First-principles data

sodium iron platinum oxide (NaFe2PtO4) (space group P-3m1, No. 164) by r2SCAN+U => volume 11.1 Å³ per atom
strontium thulium magnesium sulfide (SrTm5MgS8) (space group Immm, No. 71) by r²SCAN => volume 21.8 Å³ per atom
SrWON2 (space group Pna2_1, No. 33) by r2SCANh => volume 13.0 Å³ per atom
zinc aluminum oxide (Zn4AlO5) (space group I-4, No. 82) by r²SCAN => volume 11.8 Å³ per atom
Mg15Ti2O14NF4 (space group P2/m, No. 10) by r²SCAN => volume 9.7 Å³ per atom
lithium aluminum tungsten oxide (LiAlW2O8) (space group Cm, No. 8) by r2SCAN+U => volume 11.8 Å³ per atom
calcium tungsten nitride (CaWN2) (space group P6_3/mmc, No. 194) by r²SCAN => volume 11.2 Å³ per atom
FeIrSb5Te (space group C2/m, No. 12) by r²SCAN => volume 24.5 Å³ per atom
K3BiTe3 (space group P213) by r2SCAN+rVV10 => volume 38.7 Å³ per atom; vs experimental value: volume = 39.82 Å³/atom (diffraction)
Al3Ti4Ta2NbO20 (space group Cm, No. 8) by r²SCAN => volume 10.4 Å³ per atom
Rb2In2Sb2I (space group I4/mmm, No. 139) by GGA-PBEsol => volume 38.7 Å³ per atom
scandium zinc aluminum germanide (Sc3Zn2Al6Ge) (space group Pmmm, No. 47) by GGA-PBEsol => volume 16.5 Å³ per atom
chromium titanium oxide (CrTiO3) (space group R3c, No. 161) by r²SCAN => volume 10.0 Å³ per atom
magnesium titanium nitride (MgTiN2) (space group Fd-3m, No. 227) by r²SCAN => volume 9.7 Å³ per atom
La2PbSe (space group I41/amd) by r2SCAN+rVV10 => volume 32.4 Å³ per atom
copper antimonide (CuSb2) (space group Fm-3m, No. 225) by r2SCAN+rVV10 => volume 23.2 Å³ per atom
ordered Sn0.5Ge0.5Se (space group Pmn2_1, No. 31) by rev-vdW-DF2 => volume 25.4 Å³ per atom
Zn3(CN2)2(OH)F (space group Imm2, No. 44) by r2SCAN+rVV10 => volume 12.7 Å³ per atom
pentlandite Co9S8 by r2SCAN+rVV10 => volume 13.3 Å³ per atom; vs experimental value: volume = 14.39 Å³/atom (diffraction)
Ga6ON5 (space group P3m1, No. 156) by GGA-PBEsol => volume 11.7 Å³ per atom
delafossite AgAlO2 (space group R-3m) by r²SCAN => volume 11.0 Å³ per atom; vs experimental value: AgAlO2 (P63/mmc): volume = 11.09 Å³/atom (diffraction)
Rb2Si2O5 (space group P4_2/nmc, No. 137) by r²SCAN => volume 18.1 Å³ per atom
cerium boride (CeB) (space group Cmcm, No. 63) by r2SCAN+rVV10 => volume 19.7 Å³ per atom
bismuth oxide (Bi2O3) (space group I-43d, No. 220) by r²SCAN => volume 21.9 Å³ per atom; vs experimental value: Bi2O3 (P-421c): volume = 16.88 Å³/atom (diffraction)